Simulation summary

* monoclinic HfSnGe₄Si₂O₁₆ [C2/m, monoclinic]: DFT (r2SCAN) energy of mixing from SnGe2SiO8 and HfGe2SiO8 in the P2/m structure 4.759 meV/atom
* orthorhombic ordered Si₀.₅Sn₀.₅ [Imm2, orthorhombic], (100) surface, slab thickness 6.3 Å, H-passivated: revPBE+D3(BJ) (remark: doubtful: it includes the strain energy of another functional's geometry) surface energy relative to the bulk and H2 molecules 0.478 J/m²
* hexagonal HfWN₂ [P6̄m2, hexagonal]: DFT (PBEsol) density of states within about 0.2 eV of the Fermi level 0.184 states/eV per atom, mean Fermi velocity 2.836 10⁵ m/s, shear modulus (Hill average) 211.0 GPa, Young's modulus (Hill average) 520.8 GPa, elastic constant C11 604.1 GPa, elastic constant C12 195.2 GPa
* fcc Ni, (001) surface, 7.0 Å slab: DFT (PBE) work function 4.91 eV; vs experiment: work function = 5.22 eV ((001) face)
* trigonal ordered HgS₀.₅Se₀.₅ [P3m1, trigonal], Al substituting for Hg (next to 1 S and 3 Se), on 1 of 16 sublattice sites: DFT (r2SCAN) substitution energy -1.60 eV
* hydrophilite (CaCl₂), (010) surface, 19.2 Å slab: DFT (r2SCAN) ionization energy 8.14 eV
* monoclinic InScO₃ [C2/m, monoclinic], (001) surface, 19.7 Å slab: DFT (PBEsol) surface energy 0.82 J/m2
* rhombohedral Cd₃ZnTe₃Se [R3m, rhombohedral]: Stillinger-Weber (force field) shear modulus (Hill average) 22.15 GPa, Young's modulus (Hill average) 57.56 GPa, highest zone-centre vibration of the computed cell 278.2 cm⁻¹, energy of mixing from Cd3ZnTe4 and Cd3ZnSe4 in the P-43m structure 10.15 meV/atom, Poisson's ratio (Hill average) 0.299, longitudinal speed of sound in a polycrystal 3.649 km/s
* rhombohedral ordered InSe₀.₅S₀.₅ [R3m, rhombohedral], 2D sheet, 1-layer: DFT-LDA (remark: doubtful) ionization energy 6.45 eV
* monoclinic Al₄SnGeSi₂O₁₄ [Cm, monoclinic]: DFT (r2SCAN) (remark: doubtful: the cell and its end members may not have kept one structure) energy of mixing from Al2GeSiO7 and Al2SnSiO7 in the Cm structure 9.082 meV/atom
* cubic SrF₂, (110) surface, 8.0 Å slab: DFT (PBE) ionization energy 6.11 eV; vs experiment: SrF2 (Fm-3m): ionisation energy = 10.96 eV (printed as work function, counted from valence band top)
* Hg2SeTe [P3m1], (11-20) surface, 9.1 Å film: DFT (PBE) ionization energy 5.31 eV
* rhombohedral GeHfCl₆ [R3̄m, rhombohedral]: rev-vdW-DF2 lattice constant a 11.91 Å, lattice constant c 6.769 Å, density 2.780 g/cm³, mean distance to the nearest neighbour 2.486 Å, mean distance from Ge to its 6 nearest neighbours 2.707 Å
* Si5C [C2/m], Mg substituting for Si (site 1 of 5), 1 in 20: DFT (PBE) density of states within about 0.4 eV of the Fermi level 0.157 states/eV per atom
* tetragonal TaNb₂Co₃ [P4/mmm, tetragonal], Zr substituting for Nb, on 1 of 8 sublattice sites: DFT (r2SCAN) lattice constant a 3.086 Å, lattice constant c 9.272 Å, mean distance from the doped site to its 8 nearest neighbours 2.721 Å, change in volume per atom 0.967 %
* monoclinic ordered NiGe₀.₆₂₅Si₀.₃₇₅ [Pm, monoclinic]: SevenNet-0 (machine-learned potential) formation energy -0.37 eV/atom
* alpha-TiNI, 2D sheet, 1-layer: DFT-LDA formation energy -1.61 eV/atom
* rhombohedral ordered Ga₀.₅Al₁.₅O₃ [R3̄, rhombohedral], (112̄0) surface, 9.8 Å slab: WC (remark: doubtful: it includes the strain energy of another functional's geometry) surface energy 1.85 J/m2
* MgMn3Te4 [P-4m2], neutral Mg vacancy, 32-atom cell: DFT (PBEsol) mean outward shift of the defect site's first shell of neighbours -0.178 Å, largest shift of a host atom 0.193 Å
* monoclinic FeCo₄ [C2/m, monoclinic]: DFT-LDA net magnetic moment 1.82 μB/atom; vs experiment: Fe0.2Co0.8 (alloy): saturation moment per atom = 1.95 μB
* Ga2Al2N3P [Pmm2], neutral Al vacancy (next to 2 N), 32-atom cell, from the pure elements: DFT-LDA formation energy 3.13 eV
* rhombohedral Sb₂Se₂Te [R3̄m, rhombohedral], 2D sheet, 2 ML: PBEsol+D3(BJ) electron affinity 4.78 eV
* Fe2B [I4/mcm], (101) surface, 6.3 Å film: DFT-LDA surface energy 3.55 J/m2
* wurtzite ZnTe [P63mc], (10-10) surface, 11.3 Å film: WC electron affinity 3.71 eV; vs experiment: ZnTe (F-43m): electron affinity = 3.53 eV